DFT results

[r²SCAN+rVV10] Rb5Na2Er3(IO3)F15 in P3m1: formation energy from the elements = -3.29 eV/atom
[DFT-r2SCAN] V2MoSe in P4/nmm: formation energy from the elements = -0.37 eV/atom
[DFT-HSE06] cubic magnesium germanide: computed band gap = 0.51 eV [experiment: band gap 0.57 eV (optical indirect gap)]
[DFT-r2SCAN] Be8Si3 in Ibam: volumetric mass density = 2.37 g/cm3, formation energy with respect to competing phases = 370 meV/atom, E_coh per atom = 3.67 eV/atom, total density of states (TDOS) at E_F = 0.28 per eV per atom
[MPB, on r²SCAN with the gap of HSE06] Cu4Al4Si7P12Se4 in P-4: smallest centre-to-centre separation of a waveguide pair at λ = 1310 nm = 1027 nm
[DFT-r2SCAN] Hg3V2O6 in P-1, (0 1 1) slab (remark: perhaps lowered by a distortion): E_surf = 0.26 J/m2
[r²SCAN+rVV10] PdGeSe in Pca21: formation energy from the elements = -0.45 eV/atom
[DFT-HSE06] NaLi2Ba4AgB4S12 in Pc: V/N = 24.1 Å³/atom
[Boltzmann equation in r²SCAN+U] MgVO2 in P4/mmm, temperature: 300 (remark: without scattering by spins): κ_l,avg at T = 300 K from r²SCAN+U = 41.0 W/(m·K), minimum over directions of the lattice thermal conductivity κ_l at 300 K from Boltzmann transport using r2SCAN with a Hubbard U correction = 35.75 W/(m·K), r2SCAN+U Boltzmann-transport phonon thermal conductivity anisotropy factor (highest/lowest direction) at T = 300 K = 1.22
[derived from perturbation theory for the dielectric response (r²SCAN)] Pb3Bi2Te6 in Cmcm: greatest of the three principal refractive indices = 5.15, average transverse effective charge of bismuth = 7.32 e
[DFT-HSE06] Ca3YO4 in I4/mmm: volumetric mass density = 4.14 g/cm3, formation energy with respect to competing phases = 121 meV/atom
[r²SCAN+U] NpWO6 in R-3: V/N = 14.4 Å³/atom
[DFT-r2SCAN] RbPd2P2 in C2/c: intraband plasma frequency for a-axis polarisation = 3.56 eV, ω_p,b = 4.60 eV, plasma frequency along the c axis = 0.45 eV, ratio of the second-smallest to the smallest plasma frequency = 11.9
[DFT-r2SCAN] Co2AlSi2 in P-4c2: V/N = 12.3 Å³/atom
[DFT-r2SCAN] TlBaPrSc2Se2S4 in Cc, (0 1 0) slab: E_surf = 0.52 J/m2
[r²SCAN+rVV10] YZnAsO in R-3m: B_0 = 102 GPa